orthorhombic lead tin sulfide (Pb2SnS3) (Immm, orthorhombic), biaxial ε_∥ = +0.5%, (010) plane | SG4 | mean atomic volume 25 Å3/atom
tetragonal Fe-Rh-Ga compound FeRh3Ga2 (P4/mmm, tetragonal) | PET-OMat-S (machine-learned potential) | mean atomic volume 14 Å3/atom
monoclinic copper gold fluoride (Cu3AuF8) (C2/m, monoclinic) | r²SCAN+rVV10 (remark: not the ground state) | mean atomic volume 12 Å3/atom
tetragonal Cs2Ba2AsSb (P4mm, tetragonal) | r²SCAN | mean atomic volume 50 Å3/atom
trigonal GeSi4C4Sn (P3m1, trigonal) | HSE06 | mean atomic volume 13 Å3/atom
monoclinic cesium rubidium telluride (CsRb7Te4) (Pm, monoclinic) | SCAN+rVV10 | mean atomic volume 46 Å3/atom
tetragonal indium gallium aluminum nitride (InGaAl2N4) (P-42m, tetragonal), biaxial ε_∥ = +1%, (001) plane | r²SCAN | mean atomic volume 12 Å3/atom
monoclinic aluminum gallium oxide (AlGa3O4) (C2, monoclinic) | PBEsol | mean atomic volume 13 Å3/atom
tetragonal Sc-Rh-Cu compound ScRh2Cu (P4/mmm, tetragonal) | LDA | mean atomic volume 14 Å3/atom
monoclinic magnesium cyanamide (C2/m, monoclinic) | PET-OMAD-S (machine-learned potential) | mean atomic volume 11 Å3/atom
cubic Sr-Y-Al compound SrYAl4 (F-43m, cubic), biaxial ε_∥ = +0.5%, (110) plane | PBEsol | mean atomic volume 21 Å3/atom
β-molybdenum disilicide (P6222, hexagonal), biaxial ε_∥ = +2.4%, (10-10) plane | HSE06 | mean atomic volume 14 Å3/atom [experiment: unstrained MoSi2 (I4/mmm): volume = 13.42 Å³/atom (diffraction)]
RuPtP (F-43m) | r²SCAN+SOC | mean atomic volume 14 Å3/atom
tetragonal palladium nickel germanide (PdNiGe) (P4/nmm, tetragonal), biaxial ε_∥ = -0.75%, (110) plane | PET-OMAD-S (machine-learned potential) | mean atomic volume 13 Å3/atom
trigonal lead phosphide (PbP) (P-3m1, trigonal) | rev-vdW-DF2 | mean atomic volume 24 Å3/atom
monoclinic Rb2In2As2O (C2/m, monoclinic) | PBEsol | mean atomic volume 27 Å3/atom
hexagonal cadmium telluride | PBEsol | mean atomic volume 34 Å3/atom [experiment: CdTe (F-43m): volume = 34.01 Å³/atom (diffraction)]
tetragonal CsHSe (I4mm, tetragonal) | r²SCAN+rVV10 | mean atomic volume 36 Å3/atom
tetragonal Er-Pd-Ag compound Er2PdAg (P4/mmm, tetragonal) | PET-OMat-S (machine-learned potential) | mean atomic volume 22 Å3/atom
tetragonal lithium yttrium aluminum oxide (Li2YAlO4) (I-42m, tetragonal) | PBEsol | mean atomic volume 10 Å3/atom
tetragonal Bi3S3O2 (I4/mmm, tetragonal), biaxial ε_∥ = +1.6%, (001) plane | r²SCAN+D3(BJ) | mean atomic volume 21 Å3/atom [experiment: unstrained Bi3S3O2 (I4/mmm): volume = 20.31 Å³/atom (diffraction)]
monoclinic Ag2CdSiSSe3 (Cm, monoclinic), biaxial ε_∥ = -1%, (001) plane | SevenNet-0 (machine-learned potential) | mean atomic volume 26 Å3/atom
CaCoRuGe2 (I-4m2) | PBEsol | mean atomic volume 17 Å3/atom
rhombohedral Ti2Ge3C5 (R3m, rhombohedral) | r²SCAN | mean atomic volume 12 Å3/atom